TiP-type zirconium monoarsenide in P63/mmc
functional: LDA
mean atomic volume: 20 Å3/atom
measured: volume = 20.16 Å³/atom (diffraction)

trigonal B2 C8 Hg1 N8 in P-3m1, -1.5% biaxial strain in the (0001) plane
functional: r2SCAN+D3(BJ)
mean atomic volume: 16 Å3/atom

Ba2Sr2Pd in P4/mmm
functional: LDA
remark: doubtful: the cell isn't fully relaxed
mean atomic volume: 39 Å3/atom

MnRh2Al3 in P4/mmm, -1.5% biaxial strain in the (001) plane
functional: LDA
mean atomic volume: 12 Å3/atom

Bi2Sb2S3 in R-3m
functional: HSE06+D3(BJ)
mean atomic volume: 26 Å3/atom

hexagonal Hf1 Li1 Zn1 in P-6m2
functional: LDA
mean atomic volume: 16 Å3/atom

CdSiN2 in I-42d, +1.2% biaxial strain in the (001) plane
functional: PBEsol
mean atomic volume: 12 Å3/atom

trigonal As2 Cr1 Hf1 in P-3m1
functional: r2SCAN+rVV10
mean atomic volume: 18 Å3/atom

rhombohedral Ag1 Bi1 I6 In2 in R3
functional: r2SCAN
mean atomic volume: 42 Å3/atom

PbSnSSe in Pmm2
functional: optB88-vdW
mean atomic volume: 29 Å3/atom

tetragonal O4 Ta1 Ti1 in I41md
functional: r2SCAN+rVV10
mean atomic volume: 11 Å3/atom

Ti4CN3 in R-3m
functional: PBEsol
mean atomic volume: 9 Å3/atom